Calculated properties

rev-vdW-DF2 gives TaSiAs (P3$_{1}$12, #151) a mean atomic volume of 15.7 Å^3/atom. Experiment gives TaSiAs (P4/nmm) a volume of 16.03 Å³/atom (diffraction).